First-principles data

compound	symmetry	case	theory	result	measured
HfTaSi4 (hafnium tantalum silicide)	F222, no. 22	-	PET-OMAD-S (machine-learned potential)	lowest zone-center optical phonon frequency (negative if imaginary) 125.6 cm^-1	-
AlIn4NAs4	Cm, no. 8	-	SevenNet-l3i5 (machine-learned potential)	lowest zone-center optical phonon frequency (negative if imaginary) 29.49 cm^-1	-
2H-Ge	-	+2.4% [11-20] uniaxial strain, lateral dimensions fixed	r²SCAN	lowest zone-center optical phonon frequency (negative if imaginary) 56.28 cm^-1	-
GeSi9C4	Cm	-	PET-MAD-S 1.6 (machine-learned potential)	lowest zone-center optical phonon frequency (negative if imaginary) 140.0 cm^-1	-
HfZrTi2Si8	Amm2	-	PBEsol	lowest zone-center optical phonon frequency (negative if imaginary) 145.4 cm^-1	-
TiO2 (titanium oxide)	Fd-3m, no. 227	-	PBE	lowest zone-center optical phonon frequency (negative if imaginary) 29.86 cm^-1; mean clamped-ion dielectric constant 3.224; long-wavelength refractive index n∞ averaged over polarisation directions 1.796; double refraction (ne − no) 0.000	TiO2 (P42/mnm): electronic permittivity = 6.34 (average over crystal directions); TiO2 (anatase, I41/amd): refractive index = 2.6 (at 589 nm, single value); TiO2 (rutile, P42/mnm): size of the birefringence = 0.287 (at 589 nm)
half-Heusler CoNbSb	F-43m, no. 216	(001) plane strained biaxially by +2.4%	vdW-DF2	lowest zone-center optical phonon frequency (negative if imaginary) 135.4 cm^-1	-
Bi3Sb (bismuth antimonide)	Pm, no. 6	-	PET-OMat-S (machine-learned potential)	lowest zone-center optical phonon frequency (negative if imaginary) 31.17 cm^-1	-
PbSrF4 (lead strontium fluoride)	R-3m, no. 166	-	PET-MAD-S 1.6 (machine-learned potential)	lowest zone-center optical phonon frequency (negative if imaginary) 67.04 cm^-1	-
TaNb2Sb3 (tantalum niobium antimonide)	Cm, no. 8	-	PBE	lowest zone-center optical phonon frequency (negative if imaginary) 70.71 cm^-1	-
TiNa4P2O9	Cmme, no. 67	uniaxially strained by +1% along [001]	PBEsol	lowest zone-center optical phonon frequency (negative if imaginary) -91.81 cm^-1	-
HfTiO4	P-4m2	on the lattice of HfSnO4	SevenNet-0 (machine-learned potential)	lowest zone-center optical phonon frequency (negative if imaginary) -123.5 cm^-1	-
Sb2Te3	-	sheet, +3% biaxial strain in its plane	PBE	lowest zone-center optical phonon frequency (negative if imaginary) 43.28 cm^-1	-
GeHf2N4	P21/m, no. 11	-	SevenNet-l3i5 (machine-learned potential)	lowest zone-center optical phonon frequency (negative if imaginary) 75.24 cm^-1	-
CeRu4P12	Im-3	at 8 GPa	r²SCAN	lowest zone-center optical phonon frequency (negative if imaginary) 94.61 cm^-1	-
CuAu-ordered Ga0.5In0.5P	-	(001) plane strained biaxially by +0.8%	PBEsol	lowest zone-center optical phonon frequency (negative if imaginary) 79.89 cm^-1	-
Sc4AlN5	I4/mmm	at 5 GPa	CHGNet 0.3.0 (machine-learned potential)	lowest zone-center optical phonon frequency (negative if imaginary) -219.4 cm^-1	-
ordered In0.375Al0.625P	P3m1, no. 156	-	PET-MAD-S 1.6 (machine-learned potential)	lowest zone-center optical phonon frequency (negative if imaginary) 34.16 cm^-1	-
ordered Sn0.375Si0.625	P3m1, no. 156	-	PET-MAD-S 1.6 (machine-learned potential)	lowest zone-center optical phonon frequency (negative if imaginary) 45.51 cm^-1	-
IrCoGeSi	Pmm2, no. 25	-	PET-OMat-S (machine-learned potential)	lowest zone-center optical phonon frequency (negative if imaginary) 107.2 cm^-1	-
CuAlCr4S8 (copper aluminum chromium sulfide)	F-43m, no. 216	(001) plane strained biaxially by -1.5%	PBE	lowest zone-center optical phonon frequency (negative if imaginary) 122.8 cm^-1	-
hcp Ni	-	(0001) plane strained biaxially by -1.5%	EAM (force field)	lowest zone-center optical phonon frequency (negative if imaginary) 141.5 cm^-1	-
CuAu-ordered In0.5Ga0.5Sb	-	uniaxially strained by -1.2% along [100]	PBE	lowest zone-center optical phonon frequency (negative if imaginary) 41.21 cm^-1	-
LaBi2AlO6 (lanthanum bismuth aluminum oxide)	R3, no. 146	-	PET-OMat-S (machine-learned potential)	lowest zone-center optical phonon frequency (negative if imaginary) 72.81 cm^-1	-